{"formula": "TiSSe", "sg": "P3m1, #156", "xc": "r2SCAN", "N(E) within ~0.4 eV of E_F [states/eV per atom]": 0.205}
{"formula": "AlInN2", "sg": "Pmc21, #26", "experiment": "Al0.5In0.5N (alloy, wurtzite, P63mc): optical gap 2.56 eV (film, sputtered on sapphire, degenerate n-type 10^20-10^21 cm-3, Burstein-Moss shifted)", "xc": "HSE06@PBE", "calculated E_g [eV]": 2.62}
{"formula": "GeSi4", "sg": "Cm, #8", "case": "P incorporated on the Si sublattice (PSi) (site 1 of 8), 1 in 24", "xc": "PBEsol", "remark": "doubtful: it includes the strain energy of another functional's geometry", "substitution energy E_sub [eV]": 0.29}
{"formula": "BiAgSCl2", "sg": "Cmcm, #63", "experiment": "volume 24.02 Å³/atom (diffraction)", "xc": "PET-OMat-S (machine-learned potential)", "atomic volume [Å³/atom]": 25.2}
{"formula": "C15 V2Ta", "sg": "Fd-3m, #227", "case": "Hf incorporated on the Ta sublattice (Hf_{Ta}), 1 in 8", "xc": "r2SCAN", "unit-cell parameter a [Å]": 7.130, "mean distance between the dopant and its 16 nearest neighbours [Å]": 3.013, "atomic volume change ΔΩ/Ω_0 [%]": 0.880}
{"formula": "LiRbSe", "sg": "P4/nmm, #129", "case": "Pt incorporated on the Li sublattice (PtLi), 1 in 8", "xc": "r2SCAN", "unit-cell parameter a [Å]": 4.614, "c [Å]": 7.470, "mean distance between the dopant and its 4 nearest neighbours [Å]": 2.676, "atomic volume change ΔΩ/Ω_0 [%]": -0.034}
{"formula": "cobalt orthosilicate (Co2SiO4)", "sg": "Fd-3m, #227", "case": "neutral missing Co atom (VCo), 28-atom cell, from the pure elements", "xc": "vdW-DF-C09", "remark": "doubtful: it includes the strain energy of another functional's geometry", "E_form [eV]": 1.27}
{"formula": "Mg3ZnSi4N8", "sg": "P1", "case": "neutral N interstitial, 32-atom cell, from the pure elements", "xc": "MACE-MPA-0+D3(BJ) (machine-learned potential)", "E_form [eV]": 3.70}
{"formula": "TiS", "sg": "P-6m2", "experiment": "a = 3.287, c = 3.21 Å (powder); TiS (rhombohedral, high temperature form): density 4.5 g/cm³", "xc": "PBEsol", "unit-cell parameter a [Å]": 3.223, "c [Å]": 3.188, "mass per unit volume [g/cc]": 4.628, "average distance from each atom to its closest neighbor [Å]": 2.450, "minimum atomic pair distance r_min [Å]": 2.450}
{"formula": "W2MoSi6", "sg": "C222", "xc": "LDA", "unit-cell parameter a [Å]": 4.549, "b [Å]": 7.886, "c [Å]": 6.553, "mass per unit volume [g/cc]": 8.931, "average distance from each atom to its closest neighbor [Å]": 2.540, "mean bond length at the Si site for 10-fold coordination [Å]": 2.595}
{"formula": "AlGaN2", "sg": "Cm, #8", "case": "O incorporated on the N sublattice (ON) (site 4 of 6), 1 in 18", "xc": "PBE", "unit-cell parameter a [Å]": 11.74, "b [Å]": 3.178, "c [Å]": 7.556, "mean distance between the dopant and its 4 nearest neighbours [Å]": 2.015, "atomic volume change ΔΩ/Ω_0 [%]": 1.250}
{"formula": "Ga3Co2ZnHf3", "sg": "P-6, #174", "xc": "PET-OMat-S (machine-learned potential)", "G_H [GPa]": 63.53, "VRH Young's modulus [GPa]": 164.8, "maximum zone-centre vibrational frequency of the computational cell [cm-1]": 254.1, "VRH Poisson's ratio": 0.297, "isotropic aggregate V_P [km/s]": 4.515, "shear sound speed (polycrystalline) [km/s]": 2.426}
{"formula": "Zr2HfS6", "sg": "P-3m1, #164", "case": "(11-20) surface, 7.0 Å film", "xc": "r2SCAN", "VBM depth below vacuum [eV]": 6.07}
{"formula": "Zn2MgO3", "sg": "P21, #4", "case": "neutral O self-interstitial (O_{i}), 24-atom cell", "experiment": "Zn2MgO3 (alloy, P63mc): band gap 3.99 eV (film, optical transmission)", "xc": "LDA", "calculated largest energy gap near the Fermi level [eV]": 1.815, "calculated E_LUMO − E_HOMO [eV]": 1.815}
{"formula": "VTa2", "sg": "I4/mmm, #139", "case": "(110) surface, 9.0 Å film", "xc": "PBE", "N(E) within ~0.2 eV of E_F [states/eV per atom]": 1.422}
{"formula": "ScBiSb2Te6", "sg": "Cm", "xc": "rVV10", "unit-cell parameter a [Å]": 20.71, "b [Å]": 4.345, "c [Å]": 7.602, "mass per unit volume [g/cc]": 6.175, "average distance from each atom to its closest neighbor [Å]": 3.006, "lattice angle β of the conventional cell [degrees]": 96.67}